Calculated properties

DFT-LDA predicts that InBiSe2 [R3m] (+0.5% uniaxial strain along [1-100]) has an atomic volume of 27.5 Å³/atom.

r2SCAN meta-GGA predicts that AgNa$_{2}$P [Cmcm] has an atomic volume of 21.4 Å³/atom.

TM gives delafossite AgLuO$_{2}$ [R$\bar{3}$m] an atomic volume of 15.7 Å³/atom.

OFR2 gives CaLiGa3 [I-4m2] an atomic volume of 18.8 Å³/atom.

GGA-PBEsol gives B2 RuHf (uniaxially strained by +3% along [111]) an atomic volume of 16.6 Å³/atom. As measured, unstrained RuHf (Pm-3m) has a volume of 16.90 Å³/atom (diffraction).

GAM gives TiSi$_{3}$NbC$_{5}$ [P3m1] an atomic volume of 11.6 Å³/atom.

SevenNet-0+D3(BJ) (machine-learned potential) gives HfY$_{4}$Ge$_{3}$O$_{14}$ [R$\bar{3}$m] an atomic volume of 11.7 Å³/atom.

rVV10 predicts that C14H24Ge2 [C2/m] has an atomic volume of 9.8 Å³/atom.

r2SCAN+SOC predicts that LuBaP$_{2}$O$_{8}$ [P$\bar{3}$m1] (external pressure of 4 GPa) has an atomic volume of 14.8 Å³/atom.

SevenNet-0 (machine-learned potential) predicts that Fe$_{4}$ReV [F$\bar{4}$3m] has an atomic volume of 11.2 Å³/atom.

SevenNet-l3i5 (machine-learned potential) predicts that AlCuBe$_{2}$Te$_{4}$ [I$\bar{4}$2m] has an atomic volume of 25.7 Å³/atom.

MACE-MPA-0 (machine-learned potential) gives Rh$_{4}$HfLa$_{2}$Ge$_{3}$ [P$\bar{4}$m2] (+2% (100) biaxial strain) an atomic volume of 19.9 Å³/atom.